Calculated properties

Calculations on LiFePO4 in Pnma with optB88-vdW yield a spin magnetic moment of Fe of 3.29 μB. When LiFePO4 (Pnma) is measured, the ordered moment is 4.09 μB (for Fe).
Calculations on D03 Fe3Ga in Fm-3m with r²SCAN+rVV10 yield a spin magnetic moment of Fe of 2.68 μB. In experiments on Fe3Ga (Fm-3m), the ordered moment is 2.18 μB (for Fe, 298 K, site D).
With LAK, we obtain for marcasite FeTe2 in Pnnm a spin magnetic moment of Fe of 3.39 μB.
Calculations on FePS₃ (iron phosphorus trisulfide) in C2/m with rVV10 yield a spin magnetic moment of Fe of 3.24 μB. Experiment gives FePS3 (C2/m) an ordered moment of 4.52 μB (monoclinic layered, single crystal, for Fe, 2 K, single-crystal neutron diffraction).
With HSE, we obtain for 1T-iron(II) iodide a spin magnetic moment of Fe of 3.65 μB. When it is measured, the ordered moment is 3.7 μB (for Fe).
Calculations on FeTe₂O₅Br in P2₁/c with LAK yield a spin magnetic moment of Fe of 3.92 μB. As measured, it has an ordered moment of 4.02 μB (single crystal, for Fe, amplitude of incommensurate modulated moment, combined 1.8 K and 5 K data, neutron diffraction).
Calculations on FeSO₄ (ferrous sulfate) in Pnma with r²SCAN+U yield a spin magnetic moment of Fe of 3.44 μB. In the lab, FeSO4 (orthorhombic, Cmcm) shows an ordered moment of 4.1 μB (for Fe, 4.2 K).
With LAK, we obtain for inverse Heusler Fe₂CoSi a spin magnetic moment of Fe of 2.97 μB and a spin magnetic moment of Co of 1.60 μB.